| Compound | Space group | System | Functional | Calculated band-gap energy [eV] | measured |
|---|---|---|---|---|---|
| CuMgP₂O₇ | C2/c, #15 | - | HSE06 | 3.70 | - |
| PdNi₂Ge₂Si | P4mm, #99 | - | LDA | 0.00 | - |
| CaCu₂GeS₄ | I4̄2m, #121 | (100) facet, 8.7 Å film | PBEsol | 1.09 | - |
| Mn3Ga4 | R-3m | (0001) surface, 6.5 Å film | HSE06 | 0.00 | - |
| LuGaO3 | R-3c | - | DD-r2SCANH | 6.73 | - |
| Ca₃Mg₂Ga | Cmmm, #65 | - | HSE06 | 0.00 | - |
| Pb₅SSe₃Te | I4mm, #107 | - | HISS | 0.91 | - |
| Ir₂Ni₈Zn | C2/m, #12 | - | HISS | 0.00 | - |
| Ga₄NAs₂Sb | I4̄2m, #121 | - | PBEsol | 0.24 | - |
| LiTl₂TiCl₆ | P3̄m1, #164 | - | r2SCAN | 0.59 | - |
| TaIrSi | Pnma | - | r2SCAN | 0.00 | - |
| Ti₂ZnSn | I4/mmm, #139 | (100) facet, 4.0 Å film | HSE06 | 0.00 | - |
| SrNi₂Si₂N | I4/mmm, #139 | - | HSE06 | 0.00 | - |
| W2Cr | I4/mmm | (110) surface, 10.8 Å film | HSE06 | 0.00 | - |
| V₃Ru | Cmcm, #63 | (001) facet, 10.4 Å film | HSE06 | 0.00 | - |
| Au₅Cu₂ | C2/c, #15 | - | r2SCAN+SOC | 0.00 | - |
| Ta3Nb2C5 | Immm | - | r2SCAN | 0.00 | - |
| TaWMo₂ | - | (010)-oriented film, about 9 Å thick (on the ordered crystal's own axes), with Nb for the outermost Mo | rMS-RPBEl | 0.00 | - |
| Ir₃Co | - | (100)-oriented film, about 8 Å thick, with Rh for the outermost Co | PBEsol | 0.00 | - |
| strontium telluride | P6₃/mmc, #194 | (101̄0) facet, 11.9 Å film | GW (G0W0@r2SCAN) | 3.60 | bulk SrTe (Fm-3m): smallest direct gap = 3.6 eV (optical spectroscopy) |
| Ti2IrAl8 | P4/mmm | - | HSE06 | 0.00 | - |
| CsRb₃Ba₄As₂Sb₂ | I4mm, #107 | - | RS-DDH | 1.49 | - |
| Mg2Sc3Cu | P4/mmm | (110) surface, 9.2 Å film | HSE06 | 0.00 | - |
| SrAu₆Ge | R3̄m, #166 | - | HISS | 0.00 | - |